First-principles data

When Fe6 Ge6 U1 (P6/mmm) is calculated with DFT (r2SCAN), the density of states within about 0.4 eV of the Fermi energy is 0.726 states/eV per atom, the spin polarization near the Fermi level is 2.51 % and the largest single-site spin moment (m$_{max}$) is 2.552 Bohr magnetons.

We ran hybrid DFT (HSE06) on HfNb$_4$ (C2/m) (on the lattice of TiNb4) and found that its computed E$_{gap}$ is 0.00 eV.

When POF (P21) is calculated with r2SCAN+D3(BJ) (remark: doubtful), the electron effective mass m* is 1.68 mₑ.

We ran MACE-MPA-0 (machine-learned potential) on Ge$_4$Te$_3$Se (Pm$\bar{3}$m) and found that its lowest zone-center optical phonon frequency (negative if imaginary) is -113.7 cm⁻¹.

When SrCaPb$_2$Te$_4$ (Imma) is calculated with hybrid DFT (HSE06), the computed smallest direct gap is 2.446 eV.

When K2NiF4-type La$_2$NiO$_4$ is calculated with PBEsol+SOC (remark: not the ground state), the net magnetization is 0.12 μB per atom.

When Zr3Ga3Al2 (Pmmm) (+1.5% biaxial strain in the (100) plane) is calculated with hybrid DFT (HSE06), the volume per atom is 18.4 Å^3/atom.

When PdPt$_3$Si$_4$ (P$\bar{1}$) (-1.5% uniaxial strain along [100]) is calculated with SevenNet-0 (machine-learned potential), the energy difference ΔE with respect to the unstrained lattice is 0.933 meV per atom and the stress along the uniaxial loading direction (positive for tension) is -1.314 GPa.

When GaAl$_4$P$_4$As (R3m) (+3.6% shear strain between [0001] and [11-20]) is calculated with hybrid DFT (HSE06), the computed E$_{gap}$ is 1.93 eV.

When InGaB$_2$As$_4$ (P1) (+0.75% biaxial strain in the (001) plane) is calculated with DFT (r2SCAN), the lattice constant a is 7.711 Å, the cell parameter along the b axis is 7.711 Å, the cell length c is 8.250 Å, the crystallographic density D$_x$ is 5.432 g/cm^3, the ⟨d$_{NN}$⟩ is 2.250 Å and the min. In–1NN distance is 2.534 Å.

We ran MACE-MPA-0 (machine-learned potential) on Tl$_5$AuO$_2$Se (P4/mmm) and found that its formation energy is -0.37 eV atom⁻¹.

When NaScS$_2$ (P6$_3$/mmc) is calculated with LAK, the computed smallest direct gap is 2.958 eV.

When zirconium monosulfide (P6$_3$/mmc) is calculated with PET-OMat-S (machine-learned potential), the formation energy is -1.61 eV atom⁻¹.

Experiment gives Sb (Pm-3m) a volume of 31.55 Å³/atom (diffraction). When Sb (R-3m) is calculated with r2SCAN+D3(BJ), the volume per atom is 32.3 Å^3/atom.

When Ti2WCo3AlGe2 (Pm) is calculated with DFT-PBEsol, the density of states within about 0.2 eV of the Fermi energy is 0.774 states/eV per atom, the spin polarization near the Fermi level is 0.37 % and the largest single-site spin moment (m$_{max}$) is 0.266 Bohr magnetons.

We ran HISS on TaRuPd$_4$ (F$\bar{4}$3m) and found that its computed E$_{gap}$ is 0.00 eV.